MoFe8 (space group I4/mmm)
functional: DFT-PBEsol
remark: doubtful
S-wave velocity of the polycrystalline material: 3.378 km s⁻¹
θD^el: 499.9 K

Cu₂ZrCl₆ (space group No. 146)
functional: r2SCAN+D3(BJ)
remark: doubtful
hole eff. mass (directional harmonic avg.): 2.352 mₑ

In₂NP (space group No. 160)
functional: DFT-PBEsol
volume per atom: 20 Å3/atom

HfZr₃Pd₂ (space group No. 99), at 2 GPa
functional: r2SCAN+SOC
volume per atom: 20 Å3/atom

NbVF₆ (space group No. 139), +1% uniaxial strain along [110], other dimensions held
functional: hybrid DFT (HSE06)
max. atomic spin moment ms: 2.408 μB
elastic strain energy: 1.113 meV/atom
tension-positive uniaxial stress: 2.106 GPa

Sn₄S₅ (space group No. 87), +2.4% biaxial strain in the (110) plane
functional: PET-OMAD-S (machine-learned potential)
remark: without LO-TO splitting
highest Γ-point phonon frequency: 210 cm^-1

SrMgTi₂SnO₈ (space group No. 8)
functional: DFT (r2SCAN)
formation energy per atom: -2.9 eV/atom

PoGa₂S₄ (space group No. 87), +3.6% biaxial strain in the (001) plane
functional: DFT-PBEsol
lowest zone-center optical phonon frequency (negative if imaginary): 90.25 cm^-1
mean high-frequency relative permittivity: 7.267
long-wavelength index of refraction (isotropic average): 2.696
birefringence n∥ − n⊥ relative to the optic axis: -0.392

Rb₄Br₃I (space group No. 65)
functional: DFT-PBEsol
formation energy per atom: -1.8 eV/atom

AlInNb₂O₈ (space group No. 8)
functional: PET-OMAD-S (machine-learned potential)
volume per atom: 13 Å3/atom

SrZn₂CdGa (space group No. 107)
functional: PET-MAD-S 1.6 (machine-learned potential)
single-crystal elastic constant C44: 22.96 GPa
VRH Poisson's ratio: 0.309
longitudinal sound velocity vl (polycrystalline): 3.663 km s⁻¹
S-wave velocity of the polycrystalline material: 1.927 km s⁻¹
θD^el: 229.7 K

hexagonal tantalum diboride, +2.4% biaxial strain in the (10-10) plane
functional: BEEF-vdW
lowest zone-center optical phonon frequency (negative if imaginary): 335.4 cm^-1

YGa₂ (space group No. 191)
functional: DFT-PBEsol
average DOS within approximately ±0.4 eV of the Fermi level: 0.434 states/eV per atom
maximum phonon frequency at Γ (simulation cell): 278.6 cm^-1
unscreened plasma energy averaged over polarisation directions: 4.893 eV
intraband plasma energy for polarisation parallel to the basal plane: 5.171 eV
c-axis Drude plasma frequency: 4.283 eV
mean ρ0 × λ over crystal directions: 14.31 10⁻¹⁶ Ω m²

LaYOs₄ (space group No. 216)
functional: hybrid DFT (HSE06)
computed energy band gap: 0.0 eV

zirconium monosulfide (ZrS) (space group No. 129)
functional: PET-OMat-S (machine-learned potential)
volume per atom: 18 Å3/atom
experiment: volume = 19.88 Å³/atom (diffraction)

Ba₂TcH₇ (space group No. 8)
functional: hybrid DFT (HSE06)
volume per atom: 14 Å3/atom